Simulation summary

Crystal, Symmetry, System, experiment, Theory, Remark, Result
Li2O, Fm-3m, -, -, PBE+D4, -, conduction-band effective mass 0.52 m_e
ordered Ga0.5Al0.5Sb, R3m, +1.12% [1-100]/[11-20] shear strain, -, DFT-PBEsol, -, lowest optical phonon frequency at Γ (imaginary shown as negative) 43.69 cm^-1
MnCoAgSn, F-43m, "+1.6% uniaxial strain along [111], other dimensions held", -, DFT-PBEsol, -, net magnetic moment μ 1.08 μB/atom
VSe2, -, "two-dimensional crystal, uniaxial strain ε_xx = -0.5%, x ∥ shortest lattice vector", -, optB88-vdW, not the ground state; doubtful, net magnetic moment μ 0.10 μB/atom
PbAsO3, Fm-3m, at 2 GPa, -, DFT-PBEsol, -, calculated lowest direct bandgap 1.188 eV
ordered AgCl0.5Br0.5, R-3m, (0001) plane strained biaxially by +3%, -, GFN1-xTB (tight binding), -, volume per atom 23.4 Å3/atom
WAs2O7, P21/c, +2.4% biaxial (010) strain at constant perpendicular cell length, -, HSE06@PBE, -, calculated lowest direct bandgap 4.309 eV
Cs2LiInI6, P4/mmm, -, -, MACE-MPA-0 (machine-learned potential), doubtful: it relaxed to a cell whose proportions differ from the given one's by over 8%; without LO-TO splitting, highest optical phonon frequency at Γ 166 cm^-1
ScNbO4, Cmmm, +1.2% [100]/[001] shear strain, "unstrained ScNbO4 (monoclinic wolframite-type, P2/c): band gap 4.8 eV (powder, UV-vis diffuse reflectance)", DFT-PBE, -, calculated band gap 2.05 eV
NiSi, Pmmn, (001) plane strained biaxially by +1.2%, unstrained NiSi (Pnma): volume 12.15 Å³/atom (diffraction), DFT-PBE, -, volume per atom 11.9 Å3/atom
AgSbTe2, R-3m, -, "AgSbTe2 (Fm-3m): formation enthalpy -44.5 kJ/mol (298 K, EMF)", DFT-r2SCAN, doubtful: it includes the strain energy of another functional's geometry, formation energy from the elements -0.08 eV per atom
Na2CoRuO4, C2/m, (100) plane strained biaxially by +0.8%, -, PET-OMat-S (machine-learned potential), -, E_strained − E_unstrained 0.870 meV atom⁻¹; direction-averaged in-plane stress σ_ip (positive for tension) 1.514 GPa